DFT results

Within HSE06, of the electrons alone, at long wavelengths, Zr3TiNb4O12N4 [Cm, monoclinic] is found to have an optical anisotropy Δn of 0.487 and a refraction index of 2.366.
AlBO3 [C2/c] was studied in r2SCAN, of the electrons alone, at long wavelengths, where its optical anisotropy Δn equals 0.063 and its refraction index equals 1.595.
ruthenium monosilicide (RuSi) [F-43m, cubic] was studied in HSEsol, of the electrons alone, at long wavelengths, where its optical anisotropy Δn equals 0.000 and its refraction index equals 6.356.
10H-carborundum [P3m1, trigonal] was studied in r2SCAN, of the electrons alone, at long wavelengths, where its optical anisotropy Δn equals 0.043 and its refraction index equals 2.571. When SiC (phase not stated) is measured, the size of the birefringence is 0.043 (single crystal, at 589 nm) and the refractive index is 2.6 (at 1550 nm, approximate).
Within r2SCAN, of the electrons alone, at long wavelengths, Sr2PaP3 [Immm] is found to have an optical anisotropy Δn of 0.555 and a refraction index of 3.272.
LiNb(BO3)2 [R-3, rhombohedral] was studied in r2SCANh, of the electrons alone, at long wavelengths, where its optical anisotropy Δn equals 0.242 and its refraction index equals 1.913.
cadmium titanium oxide (CdTi2O5) [Cmcm, orthorhombic] was studied in r2SCAN, of the electrons alone, at long wavelengths, where its optical anisotropy Δn equals 0.076 and its refraction index equals 2.264.
Within r2SCAN, of the electrons alone, at long wavelengths, lutetium tungstate (Lu2W3O12) [Pm, monoclinic] is found to have an optical anisotropy Δn of 0.070 and a refraction index of 1.569.
titanium(IV) sulfide (TiS2) [P63/mmc, hexagonal] was studied in HSE06+D3, of the electrons alone, at long wavelengths, where its optical anisotropy Δn equals 0.426 and its refraction index equals 3.064. In the lab, TiS2 (P-3m1) shows a refractive index of 3.79 (at 589 nm, only one index listed).
Within HSE06, of the electrons alone, at long wavelengths, hafnium tin oxide (HfSnO3) [R3m, rhombohedral] is found to have an optical anisotropy Δn of 0.068 and a refraction index of 2.217.
sodium niobium oxide (NaNbO3) [P-31c, trigonal] was studied in r2SCANh, of the electrons alone, at long wavelengths, where its optical anisotropy Δn equals 0.377 and its refraction index equals 1.925.
Within r2SCANh, of the electrons alone, at long wavelengths, barium zirconium titanium oxide (BaZr2Ti4O13) [C2/m, monoclinic] is found to have an optical anisotropy Δn of 0.063 and a refraction index of 2.095.
Within r2SCANh, of the electrons alone, at long wavelengths, tantalum oxide nitride (TaON) [Pca21, orthorhombic] is found to have an optical anisotropy Δn of 0.130 and a refraction index of 2.743.
Within r2SCANh, of the electrons alone, at long wavelengths, BaTiOF4 [C2, monoclinic] is found to have an optical anisotropy Δn of 0.189 and a refraction index of 1.650.
mercury tantalum oxide (Hg2Ta2O7) [Fd-3m, cubic] was studied in HSE06, of the electrons alone, at long wavelengths, where its optical anisotropy Δn equals 0.000 and its refraction index equals 2.332.
KBaTiNbO6 [Pm] was studied in r2SCAN, of the electrons alone, at long wavelengths, where its optical anisotropy Δn equals 0.100 and its refraction index equals 2.262.
strontium calcium oxide (SrCa5O6) [C2/m, monoclinic] was studied in PBE0, of the electrons alone, at long wavelengths, where its optical anisotropy Δn equals 0.001 and its refraction index equals 1.827.
Within HSE06, on the structure from r2SCAN+U, of the electrons alone, at long wavelengths, Ca4FeAl5Si6O24(OH)2 [Pm, monoclinic] is found to have an optical anisotropy Δn of 0.008 and a refraction index of 1.714.
keatite (silicon dioxide) was studied in r2SCAN, of the electrons alone, at long wavelengths, where its optical anisotropy Δn equals 0.010 and its refraction index equals 1.508. When SiO2 (amorphous, fused quartz) is measured, the refractive index is 1.46 (visible). When SiO2 (phase not stated) is measured, the size of the birefringence is 0.009.
La8LuSc5Al2O24 [P-1, triclinic] was studied in r2SCAN, of the electrons alone, at long wavelengths, where its optical anisotropy Δn equals 0.043 and its refraction index equals 2.133.
chalcopyrite cadmium silicon diarsenide was studied in r2SCAN, of the electrons alone, at long wavelengths, where its optical anisotropy Δn equals 0.018 and its refraction index equals 3.373.
BeAlBS4 [I-4, tetragonal] was studied in r2SCAN, of the electrons alone, at long wavelengths, where its optical anisotropy Δn equals 0.023 and its refraction index equals 2.264.
wurtzite lithium chloride was studied in r2SCAN, of the electrons alone, at long wavelengths, where its optical anisotropy Δn equals 0.008 and its refraction index equals 1.546. When LiCl (Fm-3m) is measured, the refractive index is 1.662 (at 589.3 nm, immersion method).
Within r2SCAN, of the electrons alone, at long wavelengths, potassium niobium oxide (KNbO3) [Cc, monoclinic] is found to have an optical anisotropy Δn of 0.030 and a refraction index of 2.085. Experimentally, KNbO3 (Amm2) has a size of the birefringence of 0.1478 (single crystal) and a refractive index of 2.2 (single crystal, at 633 nm).
CuBSe2 [Pna21, orthorhombic] was studied in HSE06, of the electrons alone, at long wavelengths, where its optical anisotropy Δn equals 0.074 and its refraction index equals 2.753.
lead titanium oxide (PbTiO3) [R3m, rhombohedral] was studied in r2SCANh, of the electrons alone, at long wavelengths, where its optical anisotropy Δn equals 0.158 and its refraction index equals 2.493. Experiment gives PbTiO3 (P4mm) a refractive index of 2.6977 (at 589 nm).
Within r2SCAN+U, of the electrons alone, at long wavelengths, W7O18(PO4)2 [P321, trigonal] is found to have an optical anisotropy Δn of 0.125 and a refraction index of 2.042.
KGaO2 [Pna21] was studied in r2SCAN, of the electrons alone, at long wavelengths, where its optical anisotropy Δn equals 0.022 and its refraction index equals 1.711.
Within r2SCAN, of the electrons alone, at long wavelengths, Rb3HgO(PO4) [Cm, monoclinic] is found to have an optical anisotropy Δn of 0.130 and a refraction index of 1.523.
Within HSE06, on the structure from r2SCAN+U, of the electrons alone, at long wavelengths, orthorhombic YFO [Pnma, orthorhombic] is found to have an optical anisotropy Δn of 0.051 and a refraction index of 2.230. Experimentally, YFeO3 (Pnma) has a size of the birefringence of 0.034 (single crystal, n_a - n_b, light along c, wavelengths 1100-1800 nm; later compensator data somewhat smaller, polarization rotation spectrum).
Within HSEsol, of the electrons alone, at long wavelengths, Ag2SiTe2Se [Cmc21] is found to have an optical anisotropy Δn of 0.177 and a refraction index of 2.938.
monoclinic wolframite-type copper(II) tungstate was studied in HSE06, on the structure from r2SCAN+U, of the electrons alone, at long wavelengths, where its optical anisotropy Δn equals 0.064 and its refraction index equals 2.238.